At the PET-OMat-S (machine-learned potential) level, a neutral H vacancy in AgH [P3m1] (36-atom cell, H-rich) shows a formation energy of -0.10 eV. According to rVV10, the (110) facet of Hf2RuNi [Fm-3m] (11.4 Å thick layer) has a calculated band gap of 0.00 eV. At the DFT-PBE level, Sn substituting for Sb in Na3SbO4 [P-43n] (1 in 4) shows a net spin moment of the cell of 1 μB and a largest spin moment on one atom of 0.114 μB. According to DFT-PBE, the (100) facet of Si2CGe [Pmn2_1] (6.9 Å thick layer) has a calculated band gap of 0.37 eV. At the PET-MAD-S 1.6 (machine-learned potential) level, the (100) facet of BaAg2As2 [I4/mmm] (4.5 Å thick layer) shows a surface energy of 0.76 J/m². According to HSE06@PBE, the (110) facet of Cs3BrI2 [P4/mmm] (9.4 Å thick layer) has an ionization potential of 5.69 eV. According to SevenNet-l3i5 (machine-learned potential), LuSiGeNbO8 [I-4m2] has a bulk modulus of 205 GPa. At the rev-vdW-DF2 level, GeBi2Te4 [R-3m] shows a volume of 32.4 Å³ per atom. As measured, GeBi2Te4 (R-3m) has a volume of 29.61 Å³/atom (diffraction). According to DFT-PBE, a neutral In-on-Y antisite defect (site 1 of 2) in ordered YIn0.5Ga0.5AlN3 [P1] (36 atoms per supercell, pure elements as reference) has a formation energy of 3.09 eV. At the DFT-PBEsol level, the (001) facet of lithium aluminate [P4_12_12] (6.3 Å thick layer) shows an ionization potential of 6.39 eV. At the DFT-r2SCAN level, a sheet of Sb3GaSe4Te2 [Cm] (2 layers) shows a calculated smallest direct gap of 0.487 eV. According to DFT-PBEsol, Nb substituting for Re in BaReO3 [Pm-3m] (25% Nb) has a density of states within about 0.4 eV of the Fermi level of 0.468 states/eV per atom. At the r²SCAN+D3(BJ) level, ordered Hf0.5Zr0.5GeO4 [Pm] (remark: doubtful) shows a mean electron effective mass of 1.16 electron masses. At the DFT-PBE level, Li3PS2Se2 [P-42_1m] shows a lattice constant a of 6.170 Å and a lattice constant c of 9.100 Å. According to PET-OMat-S (machine-learned potential), Ni4AgCuSb2 [P4/mmm] has a volume of 14.2 Å³ per atom. According to MACE-MPA-0+D3(BJ) (machine-learned potential), a neutral missing Cl atom (next to 6 K) in ordered Cs0.25K0.75Cl [Pm-3m] (32 atoms per supercell, pure elements as reference) has a formation energy of 4.39 eV. According to DFT (LDA), K2Ba3Sr2Ca [R3m] has a density of states within about 0.4 eV of the Fermi level of 1.414 states/eV per atom. According to DFT-PBEsol, ordered Hg0.5Zn0.5Se0.5Te0.5 [P3m1] has a bulk modulus of 48 GPa. At the DFT-r2SCAN level, a neutral missing Te atom (next to 2 Mo and 1 Re) in MoReS2Te2 [Imm2] (24 atoms per supercell, pure elements as reference) shows a formation energy of 1.76 eV. At the DFT-r2SCAN level, a neutral missing Ti atom (site 1 of 3) in ordered Hf0.5Ti0.5N [P1] (24 atoms per supercell, pure elements as reference) (remark: doubtful: it includes the strain energy of another functional's geometry) shows a formation energy of 2.33 eV. At the DFT-PBEsol level, a neutral Te-on-Hg antisite defect in ordered Cd0.5Hg0.5Se0.5Te0.5 [Pmm2] (supercell size: 32 atoms) shows a net spin moment of the cell of 1.92 μB and a largest spin moment on one atom of 0.427 μB. According to LDA (VWN), an atomically thin sheet of MoPI [P6_3mc] (N = 2 layers) has a density of states within about 0.2 eV of the Fermi level of 0.483 states/eV per atom. According to DFT-PBEsol, a Se dopant on an As site in arsenopyrite iron arsenic sulfide (substituted fraction x = 1/12) has a substitution energy of 0.45 eV. At the DFT-PBEsol level, a P dopant on a C site in 3C-silicon carbide [F-43m] (6.25% P-doped) shows a calculated widest gap near the Fermi level of 0.762 eV and a calculated gap between filled and empty levels of 0.000 eV. As measured, undoped SiC (β (cubic, diamond-type), F-43m) has a band gap of 2.2 eV.